Li2Zn (P6/mmm) by LDA → bulk modulus 38 GPa
SnGe (F-43m, no. 216) by GFN1-xTB (tight binding) → bulk modulus 65 GPa
Mo2Pt4NiSi5 (Pm) by PET-OMat-S (machine-learned potential) → bulk modulus 181 GPa
cubic perovskite SrTiO3, fixed BaTiO3 cell by PET-OMAD-S (machine-learned potential) → bulk modulus 135 GPa [experiment: unstrained SrTiO3 (cubic perovskite, Pm-3m): bulk modulus 177 GPa (resonant ultrasound spectroscopy)]
NaGaTe2 (I4/mcm, no. 140), fixed NaInTe2 cell by GGA-PBEsol → bulk modulus 17 GPa
Ga3Al3PAs5 (P3m1) by PET-OMat-S (machine-learned potential) → bulk modulus 65 GPa
TaNb5Mo6Al4 (C2) by SevenNet-l3i5 (machine-learned potential) → bulk modulus 184 GPa
Ru (Fm-3m) by LDA → bulk modulus 356 GPa [experiment: Ru (phase not stated): bulk modulus 314.7 GPa (single crystal, 73 K, Reuss value from single-crystal elastic constants)]
Fe4Co3Ni (I4/mmm, no. 139) by EAM (force field) → bulk modulus 172 GPa
VSi4C5 (R3m, no. 160) by PET-OMat-S (machine-learned potential) → bulk modulus 203 GPa
GaNbO4 (P2_1/c, no. 14) by MACE-MPA-0 (machine-learned potential) → bulk modulus 213 GPa
WReO6 (Pmma, no. 51) by LDA → bulk modulus 103 GPa
Ti (P6/mmm, no. 191) by GGA-PBE → bulk modulus 112 GPa [experiment: bulk modulus 107 GPa (equation of state from high pressure-temperature diffraction)]
Zr4Al2CN (P-3m1, no. 164) by PET-MAD-S 1.6 (machine-learned potential) → bulk modulus 124 GPa
Fe3TeO6 (R3, no. 146) by CHGNet 0.3.0 (machine-learned potential) → bulk modulus 110 GPa
Ca4HfO6 (R-3c, no. 167) by SevenNet-0 (machine-learned potential) → bulk modulus 86 GPa